First-principles data

[LDA] tetragonal Ge2ZrHfO6 (space group P4/mmm): volume = 13.2 Å³ per atom
[GFN1-xTB (tight binding)] orthorhombic Ni4GeSi3 (space group Amm2), (001)-plane biaxial strain: +1.5%: volume = 13.7 Å³ per atom
[PW91] cubic LaScO3: volume = 13.4 Å³ per atom [observed: LaScO3 (Pnma): volume = 13.31 Å³/atom (diffraction)]
[r²SCAN+D3(BJ)] hexagonal B4N3Sb (space group P-6m2): volume = 12.8 Å³ per atom
[r²SCAN+D3(BJ)-ATM] rutile HfO2 (space group P4_2/mnm): volume = 12.5 Å³ per atom [observed: HfO2 (P21/c): volume = 11.53 Å³/atom (diffraction)]
[PBE+D4] rhombohedral CdCl2 (space group R-3m), (0001)-plane biaxial strain: +1.5%: volume = 25.4 Å³ per atom [observed: unstrained CdCl2 (R-3m): volume = 24.94 Å³/atom (diffraction)]
[MACE-MPA-0 (machine-learned potential)] monoclinic Cd3Ga2SnO8 (space group Cm), (100)-plane biaxial strain: +2%: volume = 13.7 Å³ per atom
[PBEsol] rhombohedral GaAlSb2 (space group R3m): volume = 29.0 Å³ per atom
[LDA] MoGeSi (space group I4mm), +3% biaxial strain in the (001) plane: volume = 14.5 Å³ per atom
[PBEsol] rhombohedral Ag2TaNbO6 (space group R-3): volume = 11.9 Å³ per atom
[MACE-MPA-0 (machine-learned potential)] monoclinic Sc5InN6 (space group P2/m), (001)-plane biaxial strain: +1.6%: volume = 12.0 Å³ per atom
[PET-OMAD-S (machine-learned potential)] tetragonal AuLiSe (space group P4/mmm): volume = 21.8 Å³ per atom
[PBEsol] tetragonal Pb2SeTe (space group P4mm), under uniaxial strain of +0.5% in the [001] direction: volume = 31.4 Å³ per atom
[PBEsol] rhombohedral Ti4Pt3NiGe4 (space group R3m), (0001)-plane biaxial strain: +3%: volume = 17.3 Å³ per atom
[rev-vdW-DF2] In2SeS (space group P3m1), at 4.5 GPa: volume = 25.6 Å³ per atom
[PBEsol] tetragonal LaPbAlTiO6 (space group P4_2/mmc): volume = 11.4 Å³ per atom
[MACE-MPA-0 (machine-learned potential)] Mn3AgN (space group P-4m2), -1% biaxial strain in the (001) plane (remark: doubtful): volume = 12.3 Å³ per atom [observed: unstrained Mn3AgN (Pm-3m): volume = 12.99 Å³/atom (diffraction)]
[PBE+U] hexagonal EuFe6Ga2Ge4 (space group P6/mmm): volume = 14.3 Å³ per atom
[PBE+D3(BJ)] hexagonal Ga2NP (space group P-6m2): volume = 19.5 Å³ per atom
[r2SCAN] wurtzite GaP (space group P6_3mc): volume = 20.6 Å³ per atom [observed: GaP (F-43m): volume = 20.24 Å³/atom (diffraction)]
[r2SCAN] trigonal Si2GeSn (space group P3m1), (11-20)-plane biaxial strain: +1.6%: volume = 24.4 Å³ per atom
[LAK] tetragonal LaOCl (space group P4/nmm), (100)-plane biaxial strain: +4.5%: volume = 21.3 Å³ per atom [observed: unstrained LaOCl (P4/nmm): volume = 19.46 Å³/atom (diffraction)]
[optB88-vdW] Zr5WN6 (space group C2/m): volume = 11.9 Å³ per atom
[PBEsol] orthorhombic RuFe (space group Cmmm): volume = 12.6 Å³ per atom
[GFN1-xTB (tight binding)] Ti (space group P6/mmm), at 3 GPa: volume = 17.9 Å³ per atom [observed: Ti (P63/mmc) at ambient pressure: volume = 17.64 Å³/atom (diffraction)]
[PBEsol] tetragonal Ru2PtCuAl2 (space group P4/mmm): volume = 13.2 Å³ per atom
[rev-vdW-DF2] tetragonal Sn5MgO6 (space group P4mm), (001)-plane biaxial strain: +2.25%: volume = 18.3 Å³ per atom
[PBEsol] marcasite-type FeSe2, under uniaxial strain of +2.4% in the [010] direction (remark: doubtful): volume = 16.3 Å³ per atom [observed: unstrained FeSe2 (Pnnm): volume = 16.61 Å³/atom (diffraction)]
[PBE] beta-HgS (space group F-43m): volume = 27.1 Å³ per atom [observed: volume = 25.05 Å³/atom (diffraction)]
[r2SCAN] Y2PtZn (space group P4/mmm), +0.5% biaxial strain in the (001) plane: volume = 22.0 Å³ per atom
[PET-OMAD-S (machine-learned potential)] hexagonal HfZrN2 (space group P-6m2), under uniaxial strain of -1.5% in the [1-100] direction: volume = 11.4 Å³ per atom
[PET-OMat-S (machine-learned potential)] CuSnF6 (space group R-3), +2% uniaxial strain along [0001]: volume = 14.0 Å³ per atom [observed: unstrained CuSnF6 (R-3): volume = 13.12 Å³/atom (diffraction)]